1. S3 Se1 Zr2, two-dimensional structure: DFT-HSE06 EA 5.52 eV
2. Bi1 In7 (space group P-6m2, hexagonal): DFT-PBEsol a-axis lattice constant 6.619 angstrom, c 5.527 angstrom, density 8.020 g/cm3, mean nearest-neighbour (NN) spacing 3.293 angstrom
3. Cr1 O7 Si2 Y1 (space group Cmme, orthorhombic): PBE+U formation energy from the elements -3.15 eV/atom
4. Al2 Ca1 Hf1 O6 (space group Imm2, orthorhombic), under an applied pressure of 9 GPa: DFT-PBEsol distance from Hf to its farthest first-shell neighbor 2.100 angstrom, ΔV/V -4.370 %
5. LaTaO4 (space group P2/c): DFT-r2SCAN average volume per atom 13.8 A^3/atom; vs measured: LaTaO4 (Cmc21): volume = 13.63 Å³/atom (diffraction)
6. In1 N2 Sc1 (space group R-3m, rhombohedral), biaxial ε_∥ = -1.6%, (0001) plane: HSEsol theoretical VBM–CBM gap 2.91 eV
7. Cu2 In1 Lu1 O4 (space group P-3m1, trigonal): MACE-MPA-0 (machine-learned potential) Voigt–Reuss–Hill shear modulus 35.44 GPa, isotropic Young's modulus in the Voigt–Reuss–Hill (VRH) scheme 96.59 GPa, elastic stiffness coefficient c11 166.4 GPa, elastic stiffness coefficient c12 67.37 GPa, elastic stiffness coefficient c13 88.77 GPa, elastic stiffness coefficient c33 271.1 GPa
8. Cu1 Li1 Mn2 O4 (space group P-1, triclinic), biaxial ε_∥ = -2.4%, (001) plane: DFT-PBE distance from Cu to its farthest first-shell neighbor 1.822 angstrom, strain component in the direction normal to (001) 0.792 %
9. Ca2Ni3O5 (space group Immm): PBE+U magnetic moment per atom 0.51 Bohr magnetons per atom
10. As1 O7 Sb1 Si1 (space group P63, hexagonal), under an applied pressure of 5 GPa: DFT-PBE average volume per atom 13.4 A^3/atom
11. Cu3Au-type Pt3Cd: DFT-PBEsol formation energy from the elements -0.17 eV/atom
12. Au1 Ni2 Pt1 Si2 (space group P3m1, trigonal): DFT (LDA) a-axis lattice constant 3.835 angstrom, c 6.340 angstrom, density 11.63 g/cm3, mean nearest-neighbour (NN) spacing 2.305 angstrom, shortest Ni–neighbor distance in the first coordination shell 2.170 angstrom, distance from Ni to its farthest first-shell neighbor 2.881 angstrom
13. Cu1 In5 S4 Se4 (space group Cmm2, orthorhombic), -4.5% axial strain in the [010] direction: DFT-r2SCAN distance from In to its farthest first-shell neighbor 2.640 angstrom, mean ε_trans 1.080 %
14. CaAl2S4 (space group Fd-3m): vdW-DF-cx hole effective mass (harmonic mean over directions) 1.838 mₑ, Voigt–Reuss–Hill shear modulus 12.78 GPa, isotropic Young's modulus in the Voigt–Reuss–Hill (VRH) scheme 36.22 GPa, elastic stiffness coefficient c11 76.38 GPa, elastic stiffness coefficient c12 71.29 GPa
15. Au1 Ga1 Te2 (space group P-6m2, hexagonal): PBE+D3(BJ) average volume per atom 31.3 A^3/atom
16. Co1 Fe6 Mn1 Ni2 (space group P4mm, tetragonal): rSCAN (remark: doubtful: it includes the strain energy of another functional's geometry) formation energy from the elements 0.09 eV/atom